{"compound": "MgZnO2", "space_group": "R3m", "method": "HSE06", "calculated E_gap [eV]": 3.3, "experiment": "MgZnO2 (alloy, P63mc): band gap 4.5 eV (film)"}
{"compound": "Cr3MnSe4", "space_group": "P2/m", "method": "WC", "remark": "not the ground state", "calculated E_gap [eV]": 0.0}
{"compound": "InAlO3", "space_group": "R32", "method": "PBE", "calculated E_gap [eV]": 2.3}
{"compound": "Hg2CuTi-type Ti2CoSi", "method": "LDA", "calculated E_gap [eV]": 0.0}
{"compound": "Cu3Co", "space_group": "Fm-3m", "method": "r2SCAN", "remark": "not the ground state", "calculated E_gap [eV]": 0.0}
{"compound": "ScAlO3", "space_group": "Cm", "method": "r2SCAN", "calculated E_gap [eV]": 3.5}
{"compound": "Cu2GaInO4", "space_group": "P-3m1", "method": "r2SCAN", "calculated E_gap [eV]": 0.8}
{"compound": "ilmenite-type ZnSnO3", "space_group": "R-3", "system": "under biaxial strain of +3% in the (0001) plane, other dimensions fixed", "method": "PBE", "calculated E_gap [eV]": 1.1, "experiment": "unstrained ZnSnO3 (R-3): optical gap 3.7 eV (at an unstated temperature, by optical absorption)"}